Formula & Symmetry & System & Theory & Remark & Result & measured \\
\hline
CaS$_{3}$ & Pmm2 & - & PBE+D3(BJ) & - & Fermi velocity averaged over the Fermi surface 13.37 10⁵ m/s & - \\
α-Al$_{2}$S$_{3}$ & P6$_{1}$ & +1% biaxial strain in the (0001) plane & GGA-PBE & - & static ε$_{r}$ 8.5 & - \\
CdIn2S4 & Fd-3m & - & LDA & - & V/N 22.5 Å³ per atom & volume = 22.48 Å³/atom (diffraction) \\
HfNbTa$_{2}$Mo$_{4}$ & P4/mmm & - & SevenNet-0 (machine-learned potential) & - & single-crystal elastic constant C44 22.67 GPa; Poisson's ratio from the Hill-averaged bulk and shear moduli 0.433; longitudinal wave speed c$_{L}$ in a polycrystal 4.507 km/s; polycrystalline shear wave velocity 1.554 km/s; θ$_{D}$^el 203.4 K & - \\
Pt$_{2}$Cu$_{2}$Al & I4/mmm & - & GGA-PBE & - & heat of formation -0.53 eV/atom & - \\
SnSi$_{3}$ & P$\bar{4}$m2 & +2.25% uniaxial strain along [110] & GFN1-xTB (tight binding) & - & V/N 24.3 Å³ per atom & - \\
LaScBi2O6 & R3 & - & SevenNet-0+D3(BJ) (machine-learned potential) & doubtful: the cell is unstable against strain in DFT & Hill shear modulus 21.99 GPa; Hill Young's modulus E$_{H}$ 60.73 GPa; single-crystal elastic constant C11 141.1 GPa; single-crystal elastic constant C12 106.7 GPa; single-crystal elastic constant C13 57.73 GPa; single-crystal elastic constant C33 90.14 GPa & - \\
HfTa$_{3}$Si$_{4}$ & Pmma & - & MACE-MPA-0 (machine-learned potential) & without LO-TO splitting & highest Γ-point phonon frequency 385 cm⁻¹ & - \\